Calculations on Zn2PbBi (Pm) with PET-OMat-S (machine-learned potential) (remark: doubtful) yield a Voigt–Reuss–Hill shear modulus of 7.89 GPa, an isotropic Young's modulus in the Voigt–Reuss–Hill (VRH) scheme of 22.40 GPa, a Voigt-Reuss-Hill Poisson ratio ν_VRH of 0.420, a longitudinal sound velocity v_l (polycrystalline) of 2.484 km/s, a polycrystalline transverse sound velocity of 0.923 km/s and a Debye temperature (elastic) of 107.4 K. Calculations on ScIn₃O₆ (R3̄, rhombohedral) with TPSS yield an electron band mass of 0.24 m_e. With MACE-MPA-0 (machine-learned potential), we obtain for B3 magnesium sulfide a mean atomic volume of 23.2 Å³ per atom. In the lab, MgS (Fm-3m) shows a volume of 17.61 Å³/atom (diffraction). Calculations on MoMnZnAl₉ (P6̄m2, hexagonal) with PBEsol yield a calculated E_gap of 0.00 eV. Calculations on SnPdTe₂S₂ (P2/m, monoclinic) with PET-OMat-S (machine-learned potential) yield a formation enthalpy of -0.20 eV per atom. Calculations on Cu2InAlTe4 (I-4) with SevenNet-l3i5 (machine-learned potential) yield a minimum optical phonon frequency ω_min at the Γ point (imaginary modes negative) of 52.66 cm^-1. With PET-MAD-S 1.6 (machine-learned potential), we obtain for TiIrSi₂ (P2₁/m, monoclinic) ((001) plane strained biaxially by +1%) a strain energy per atom of 1.826 meV/atom and a ⟨σ_∥⟩ (tension positive) of 2.084 GPa. With MACE-MPA-0+D3(BJ) (machine-learned potential), we obtain for quartz (silica) (P3₁21, trigonal) a mean atomic volume of 12.6 Å³ per atom. When SiO2 (P3121) is measured, the volume is 12.56 Å³/atom (298 K, diffraction). With B3LYP, we obtain for In2PAs (P-4m2) (+1.5% uniaxial strain along [001]) a calculated E_gap of 1.03 eV. With r2SCAN, we obtain for beta-Li2SO4 (P21/c) (-2.25% uniaxial strain along [010]) (remark: doubtful) a lattice constant c of 8.280 Å and a mean lateral strain ε_lat of 0.769 %. As measured, Li2SO4 (P21/c) has c = 8.239 Å (diffraction, on the paper's own axes). With r2SCAN, we obtain for 8H-zinc sulfide (+3% [0001] uniaxial strain) a static relative permittivity of 8.7. When unstrained ZnS (phase not stated) is measured, the static permittivity is 8.7 (polycrystal, static (0 Hz)). Calculations on nickel monoaluminide (NiAl) (P2₁3, cubic) with PBE yield a mean atomic volume of 12.4 Å³ per atom. When NiAl (Pm-3m) is measured, the volume is 11.96 Å³/atom (diffraction). With SevenNet-0 (machine-learned potential), we obtain for MgZn₂O₃ (Cm, monoclinic) ((100) plane strained biaxially by +1.2%) a mean atomic volume of 12.5 Å³ per atom. Calculations on K2Li2TeSe3 (P3m1) (at 0.5 GPa) with PBE yield an electron band mass of 0.34 m_e. Calculations on ordered Sn₀.₂₅Si₀.₇₅O₂ (Pmm2, orthorhombic) (+2% [001] uniaxial strain) with PET-MAD-S 1.6 (machine-learned potential) yield a mean atomic volume of 8.9 Å³ per atom. Calculations on In₂GaAl₃N₆ (Cm, monoclinic) ((001) plane strained biaxially by -3.6%) with MACE-MPA-0 (machine-learned potential) yield a strain energy per atom of 31.11 meV/atom and a ⟨σ_∥⟩ (tension positive) of -11.64 GPa.